With HSE06@PBE, we obtain for the (10-10) facet of gallium aluminum indium nitride Ga3AlIn2N6 (space group P31m, No. 157) (9.9-Å-thick slab) an E_vac − E_CBM of 3.88 eV.

With RPBE, we obtain for a thin film exposing the (100) face of gallia (around 12 angstroms thick, outermost gallium swapped out for indium) an ionization potential (IP) of 6.59 eV.

Calculations on WVS2Se2 (space group P3m1) with LDA yield a near-Fermi-level density of states (DOS, window half-width ≈ 0.4 eV) of 0.383 states/eV per atom, a DOS spin polarization near EF of -8.92 % and a maximum local spin moment of 0.426 μ_B.

Calculations on a thin film exposing the (11-20) face of intermetallic CoPdNi (around 8 angstroms thick, outermost palladium swapped out for platinum) with PBEsol yield a net magnetic moment μ of 0.99 μB/atom.

With LDA, we obtain for a neutral Ga-site vacancy in indium gallium oxide InGaO3 (space group R3c, No. 161) (40-atom simulation cell) a net spin magnetisation per cell of 3 μ_B and a maximum local spin moment of 0.530 μ_B.

Calculations on LiAg2Cd (space group Fm-3m) with r2SCAN+D4 yield a near-Fermi-level density of states (DOS, window half-width ≈ 0.2 eV) of 0.288 states/eV per atom and a Fermi velocity averaged over the Fermi surface of 12.31 10⁵ m/s.

Calculations on a Pb3Sn2SSe4(11-20) slab (space group R3m, No. 160) (6.4-Å-thick slab) with PBEsol yield a γ_surf of 0.48 J m-2.

Calculations on a neutral H interstitial defect in 2H-molybdenum(IV) selenide (24-atom simulation cell) with rev-vdW-DF2 (remark: doubtful) yield a net spin magnetisation per cell of 0.221 μ_B and a maximum local spin moment of 0.047 μ_B.

Calculations on a neutral Zr-on-Hf antisite defect in HfZrCO (space group R3m, No. 160) (28-atom host supercell, chemical potentials taken from the elemental phases) with PBEsol yield an E_form of -0.14 eV.

With PBEsol, we obtain for a Pd atom occupying a Mn lattice site (8-fold site) in intermetallic Fe2CoMn2 (space group I4mm, No. 107) (substitution level 1/10) a substitution energy E_sub of 0.45 eV.

With PBEsol, we obtain for a N atom occupying a S lattice site (5-fold site) in a sheet of Sb4S3Te3 (substitution level 1/6) (remark: doubtful: it includes the strain energy of another functional's geometry) a substitution energy E_sub of 2.99 eV.

With PBEsol, we obtain for the (11-20) surface of BAlAsSb (space group R3m) (7.8 Å film) an E_vac − E_CBM of 4.42 eV.

With PBEsol, we obtain for a Zn atom occupying a Ga lattice site (site 1 of 6) in Ga6PAs5 (space group P3m1, No. 156) (substitution level 1/18) a substitution energy E_sub of 0.65 eV.

With r2SCAN, we obtain for the (10-10) facet of indium gallium nitride In5GaN6 (space group P31m, No. 157) (5.2-Å-thick slab) a γ_surf of 1.63 J m-2.

With r2SCAN, we obtain for intermetallic Li2CdPb (space group Fm-3m, No. 225) (remark: doubtful) a near-Fermi-level density of states (DOS, window half-width ≈ 0.4 eV) of 0.271 states/eV per atom.

Calculations on a Sn2Si3C4Ge(11-20) slab (space group R3m, No. 160) (3.4-Å-thick slab) with PBEsol yield an E_vac − E_CBM of 4.01 eV.

With HSE06, we obtain for the (11-20) facet of lead tin telluride PbSnTe2 (space group R-3m, No. 166) (4.6-Å-thick slab) an E_vac − E_CBM of 3.55 eV.

With HSE06@PBE, we obtain for the (1 0 0) facet of potassium magnesium arsenide KMgAs (space group P4/nmm, No. 129) (9.2-Å-thick slab) a calculated minimum direct band gap of 1.536 eV.

Calculations on S substituting for P in hexagonal Li3P (space group P63/mmc) (1 in 6) with PBE (remark: doubtful: the moment doesn't fit the electron count, so bands are partly filled on this k-mesh) yield a calculated largest spacing between adjacent energy levels near the Fermi level of 0.533 eV and a calculated electronic gap between occupied and empty levels of 0.000 eV.

Experiment gives undoped Ba2ScTaO6 (Fm-3m) a band gap of 4.66 eV (powder, diffuse reflectance). With r2SCAN, we obtain for a Cl atom occupying an O lattice site (site 1 of 5) in barium scandium tantalum oxide Ba2ScTaO6 (space group Pmm2, No. 25) (substitution level 1/24) a calculated largest spacing between adjacent energy levels near the Fermi level of 1.688 eV and a calculated electronic gap between occupied and empty levels of 0.000 eV.

With r2SCAN+D3(BJ), we obtain for CdMgAl3GaO8 (space group R3m, No. 160) (remark: doubtful: it includes the strain energy of another functional's geometry) a formation energy of -2.76 eV/atom.

With PBE+D3(BJ), we obtain for HfTi3S8 (space group P-3m1) a V/N of 18.8 Å³ per atom.

Calculations on intermetallic Ba3Ca3Hg4 (space group Amm2, No. 38) with PBE yield a near-Fermi-level density of states (DOS, window half-width ≈ 0.4 eV) of 0.981 states/eV per atom.

With PBE, we obtain for a wurtzite magnesium telluride(10-10) slab (11.9-Å-thick slab) an E_vac − E_CBM of 3.32 eV.